Computed values

We ran HSE on tetragonal Cs₂SnCl₄Br₂ (I4/mmm) and found that its V/N is 35 Å³ per atom.
When monoclinic ordered Si₀.₂₅Ge₀.₇₅C (Cm) is calculated with r²SCAN, the a is 11.85 Å, the lattice constant b is 3.185 Å and the lattice parameter c is 5.516 Å.
We ran LDA on a trigonal Ga₃NPSb(11-20) slab (P3m1) (3.7 Å film) and found that its VBM depth below vacuum is 5.4 eV.
We ran mBEEF on a neutral Cu-on-Sr antisite in Sr2CuB2O6 (P21/c) (44-atom cell) (remark: doubtful) and found that its theoretical maximum gap around the Fermi energy is 2.003 eV and its theoretical gap between the highest occupied and lowest unoccupied levels is 0.435 eV.
When cubic Mg₆Bi₂N (Fm-3m) is calculated with v2-sregTM, the near-Fermi-level density of states (DOS, window half-width ≈ 0.4 eV) is 0.358 states/eV per atom.
When monoclinic Rh₄Sn₃Sb (Pm) is calculated with r²SCAN+SOC, the near-Fermi-level density of states (DOS, window half-width ≈ 0.4 eV) is 0.412 states/eV per atom.
When monoclinic Sn₄Se₃SC₄N₄F₄ (Pm) is calculated with r²SCAN+rVV10, the average S nearest-neighbor distance is 1.611 Å and the average Se nearest-neighbor distance is 1.775 Å.
We ran r²SCAN+SOC on a neutral Ga vacancy (site 2 of 4) in triclinic Ga₄Al₂AsSb₅ (P1) (36-atom cell, from the pure elements) (remark: doubtful: it includes the strain energy of another functional's geometry) and found that its formation energy is 2.7 eV.
We ran HISS on a monoclinic NiGeP₃(010) slab (Cc) (10.6 Å film) and found that its work function is 4.8 eV.
When a neutral As-on-In antisite (site 1 of 2) in trigonal InGa₂N₂As (P3m1) (48-atom cell, from the pure elements) is calculated with MACE-MPA-0+D3(BJ) (machine-learned potential), the formation energy is 2.0 eV.
We ran PET-MAD-S 1.6 (machine-learned potential) on a neutral Te vacancy in tetragonal ScTe (scandium monotelluride) (P4/nmm) (32-atom cell, Sc-rich) and found that its formation energy is 1.3 eV.
When a tetragonal MnFe₂Al₃(101) slab (P4/mmm) (8.1 Å film) is calculated with r²SCAN, the magnetic moment per atom is 0.8 μB/atom.
When a tetragonal Nb₅Pt₄Cu(110) slab (P4/mmm) (3.9 Å film) is calculated with HSE, the work function is 4.2 eV.
When monoclinic HfTiMoSi₆ (P2) is calculated with vdW-DF2, the near-Fermi-level density of states (DOS, window half-width ≈ 0.4 eV) is 0.295 states/eV per atom.
When Fe3S4 (P63/m) is calculated with SCAN+rVV10, the near-Fermi-level density of states (DOS, window half-width ≈ 0.4 eV) is 0.875 states/eV per atom, the spin polarisation of the electronic states near the Fermi level is -1.94 % and the largest atomic spin magnetic moment is 3.214 μB. Experimentally, Fe3S4 (Fd-3m) has an ordered moment of 3 μB (for Fe, 10 K, neutron powder diffraction).
When hexagonal CaZnSi (P6₃/mmc) is calculated with HSE (remark: doubtful: the average over energy may be far from the value at the Fermi level itself, and can even change the other way), the near-Fermi-level density of states (DOS, window half-width ≈ 0.4 eV) is 0.193 states/eV per atom.
We ran HSE on orthorhombic BaMg₂S₃ (Immm) and found that its me* is 0.44 m0.
We ran HISS on Cd at the In position in monoclinic Mg₂La₃In (C2/m) (1 in 4) and found that its near-Fermi-level density of states (DOS, window half-width ≈ 0.4 eV) is 0.807 states/eV per atom.
We ran HSE12s on a neutral Pt vacancy (site 1 of 7) in monoclinic Pt₁₁In₅ (P2/m) (32-atom cell) and found that its near-Fermi-level density of states (DOS, window half-width ≈ 0.4 eV) is 0.316 states/eV per atom.
When a tetragonal Au₃Cu₂(110) slab (I4/mmm) (6.0 Å film) is calculated with BEEF-vdW, the work function is 5.2 eV.
When the (001) surface of UMoC2 (Pnma) (5.5 Å film) is calculated with LDA (VWN), the near-Fermi-level density of states (DOS, window half-width ≈ 0.2 eV) is 1.323 states/eV per atom.
When a rhombohedral BaAu₆Ge(10-10) slab (R-3m) (9.8 Å film) is calculated with r²SCAN, the surface energy per unit area is 0.6 J m⁻².
We ran HSE on neutral interstitial Ba in tetragonal BaSr₃Pd (I4mm) (25-atom cell, from the pure elements) (remark: doubtful: it includes the strain energy of another functional's geometry) and found that its formation energy is 1.8 eV.
We ran HSEsol on a (100) film of YNi2Sb2 (about 9 Å thick (on the ordered crystal's own axes), with Fe for the outermost Ni) and found that its magnetic moment per atom is 0.3 μB/atom.
We ran EAM (force field) on tetragonal Pd₄Ag₃ (I4/mmm) and found that its V/N is 16 Å³ per atom.
We ran GGA-PBEsol on As substituting for Zn in ZnV2O4 (I41/amd) (1 in 4) (remark: not the ground state) and found that its near-Fermi-level density of states (DOS, window half-width ≈ 0.4 eV) is 0.587 states/eV per atom, its spin polarisation of the electronic states near the Fermi level is 62.62 %, its net μ_spin per cell is 16.28 μB and its largest atomic spin magnetic moment is 1.672 μB.
We ran PBEsol+DMFT on Cl substituting for N in Mn7PdN2 (P4/mmm) (1 in 8) and found that its long-time d-shell moment in the paramagnet (maximum over sites) is 3.933 μB and its maximum instantaneous local moment of a d shell is 4.005 μB.
When a monoclinic Nb₂S(100) slab (C2/m) (20.4 Å film) is calculated with r²SCAN+SOC, the work function is 3.9 eV.
We ran sX-LDA on the (100) surface of AgTl3Te2 (P21/c) (9.9 Å film) and found that its VBM depth below vacuum is 4.7 eV.
When UFe2Si2 (I4/mmm) is calculated with SOGGA, the formation energy is -0.6 eV/atom.
When a neutral U vacancy in rhombohedral UCaO₄ (24-atom cell) is calculated with optB86b-vdW+U, the net μ_spin per cell is 6 μB and the largest atomic spin magnetic moment is 0.875 μB.
When Te at the In position in InAs (indium arsenide) (1 in 16) is calculated with HSE (remark: doubtful), the substitution energy is 3.5 eV.